Within RPBE against the same mixture relaxed again, La2ZnNiO6 (R-3) (compare: mixture) is found to have an energy above the competing-phase mixture (RPBE) of 6 meV atom⁻¹.
Within Boltzmann equation in PET-MAD, on a structure that the potential relaxed and DFT didn't, YVO4 (yttrium orthovanadate) (I41/amd, no. 141) (temperature: 300, grain: 20) is found to have a coherence fraction κ_C/κ_L at 300 K (MLIP, BTE) of 4.58 %, a relative contribution of four-phonon processes to the scattering of heat-carrying modes at 300 K, from the Boltzmann transport equation with a machine-learned potential of 9.3 %, a phonon mean free path at which the normalized cumulative κ_L reaches 0.5 (BTE with an MLFF, T = 300 K) of 21.7 nm, a κ_lat (a axis, 300 K, MLIP-BTE) of 7.21 W m-1 K-1, a κ_lat along the b axis at 300 K from the phonon Boltzmann equation with a machine-learned potential of 7.21 W m-1 K-1 and a c-axis lattice thermal conductivity at 300 K from the Boltzmann transport equation with a machine-learned potential of 12.71 W m-1 K-1. As measured, YVO4 (I41/amd) has a thermal conductivity of 8.9 W/(m K) (in the basal plane, 295 K, quasi-one-dimensional flash method) and a thermal conductivity of 12.1 W/(m K) (along c, 295 K, quasi-one-dimensional flash method).
Ag2GaBO4 (I-4, no. 82) was studied in hybrid DFT (HSE06), where its N_v*K* for holes (HSE06) equals 3.2, its m_h* in the lightest direction (HSE06) equals 3.24 mₑ, its largest principal hole effective mass (HSE06) equals 5.82 mₑ, its HSE06 minimum direct VB1–VB2 splitting near the VBM equals 0.15 eV, its assured hole complexity factor calculated with the HSE06 hybrid functional equals 3.2 and its assured m*_DOS,h (HSE06) equals 6.28 mₑ.
Nb3B4 (Immm, no. 71) was studied in r2SCAN, from the Fermi surface, where its mean intraband plasma frequency equals 5.68 eV.
Within TASK, ilmenite magnesium metastannate is found to have a calculated energy difference ΔE_g between the smallest direct and fundamental band gaps in TASK of 0.18 eV.
Within DFT (r2SCAN), a (310)-oriented surface of Zr4FePt (I422, no. 97) is found to have a work function of 3.8 eV.
Within phonons alone in r2SCAN, at 300 K, Zr4CN (I41md, no. 109) is found to have an electron MFP at 300 K (r²SCAN, incl. SOC correction if any) of 4.2 nm and a phonon-limited electrical resistivity at 300 K (r2SCAN, including any spin-orbit correction) of 42.61 uOhm cm.
A (001)-oriented surface of LuGeO3Cl (C2/m, no. 12) was studied in DFT (r2SCAN), where its E_vac − E_VBM equals 7.9 eV.
Within DFT (r2SCAN), calcium-ferrite-type CaCo2O4 is found to have a highest principal lattice thermal conductivity (LTC) at 300 K from an r2SCAN phonon BTE calculation of 49.51 W m-1 K-1 and a relative increase in r²SCAN κ_lat at T = 300 K on removing phonon-isotope scattering of 1.36 %.
YScSe3 (Pnma, no. 62) was studied in hybrid DFT (HSE06), where its calculated smallest valence-to-conduction band separation at the same k-point equals 2.34 eV.
RbLiZnS2 (I-4m2, no. 119) was studied in r2SCAN+rVV10, where its D_calc equals 3.48 g cm⁻³, its E_hull (compound itself excluded from the hull) equals -42 meV atom⁻¹ and its atomisation energy per atom equals 3.38 eV per atom.
Within Boltzmann equation in r2SCAN, with Be's mass set to 65.4, Zn3BeS4 (I-42m, no. 121) (temperature: 300, mass of: Be, mass: 65.4) is found to have an orientation-averaged phonon thermal conductivity at 300 K from the Boltzmann transport equation using r²SCAN and a modified mass for one element of 27.35 W m-1 K-1, a largest principal value of the r2SCAN BTE lattice thermal conductivity tensor at 300 K with the mass of one element artificially altered of 28.02 W m-1 K-1, a lattice thermal conductivity along the least conductive direction at 300 K (BTE, r2SCAN, one element's atomic mass modified) of 27.01 W m-1 K-1, a ratio of κ_ph along the most conductive direction to that along the least conductive at 300 K with one element assigned a different mass (Boltzmann transport, r²SCAN meta-GGA) of 1.04, an isotopically pure average lattice thermal conductivity at 300 K (r2SCAN, BTE, one element's mass changed) of 28.93 W m-1 K-1 and a mean fractional linewidth ⟨Γ/ω⟩ at T = 300 K from the phonon BTE (r2SCAN, one element assigned a different mass) of 1.59 %.
Within r2SCAN+rVV10, Sc5S7 (C2/m, no. 12) is found to have a second-largest principal plasma energy ħω_p as a fraction of the largest of 0.45, a solar absorptance of a flat surface of 74 %, a visible light transmittance of a film 10 nm thick of 80 %, a Q_LSP (−ε′/ε″) at 633 nm of 0.00, a R(633 nm) of 20 % and a reflectance difference between polarizations at 633 nm of 5 points.
Within r2SCAN+rVV10, a (110)-oriented surface of In4SbTe3 (Pm-3m, no. 221) is found to have a work function of 4.5 eV.
AlTi2V2N3 (P63/mmc, no. 194) was studied in DFT-PBEsol, where its E_f equals -1.4 eV per atom.
Within r2SCAN+rVV10, SrSn3S4 (Pm, no. 6) is found to have a shear modulus of 25 GPa and an E of 62 GPa.